Simulation summary

Sr2BN2F (Pnma) by PBEsol ΔSCF, scaled to measurement → estimated E_abs (Ce³⁺, lowest 4f→5d) 2.97 eV
MgCaGeO4 (Pnma) by r2SCAN+U ΔSCF, scaled to measurement → estimated E_abs (Ce³⁺, lowest 4f→5d) 3.28 eV
B1 CaO by r2SCAN+U ΔSCF, scaled to measurement → estimated E_abs (Ce³⁺, lowest 4f→5d) 2.44 eV
SrRb2Br4 (Cmce) by r2SCAN+U ΔSCF, scaled to measurement (remark: in a strongly distorted host) → estimated E_abs (Ce³⁺, lowest 4f→5d) 3.46 eV
beta-Sr2SiO4 (P2_1/c) by r2SCAN+U ΔSCF, scaled to measurement → estimated E_abs (Ce³⁺, lowest 4f→5d) 3.61 eV
Zn2BaSi2O7 (Cmcm) by r2SCAN+U ΔSCF, scaled to measurement → estimated E_abs (Ce³⁺, lowest 4f→5d) 4.35 eV
La2SiO4Se (Pbcm) by r2SCAN+U ΔSCF, scaled to measurement → estimated E_abs (Ce³⁺, lowest 4f→5d) 3.55 eV
sodalite-type Al6Sr4O12Te by PBEsol ΔSCF, scaled to measurement → estimated E_abs (Ce³⁺, lowest 4f→5d) 3.79 eV